DFT-LDA gives the (10-10) surface of ZnTe (space group P63mc) (3.7 Å film) a calculated energy gap of 2.13 eV. In the lab, bulk ZnTe (zincblende, F-43m) shows a band gap of 2.3 eV. HSE06@PBE gives a (010) slab of magnesium silicon phosphide (MgSiP$_{2}$) (space group Pna2$_{1}$) (12.1 Å film) a calculated minimum direct band gap of 2.541 eV. In experiments on bulk MgSiP2 (chalcopyrite, I-42d), the band gap is 2.34 eV (UV-vis-NIR transmittance).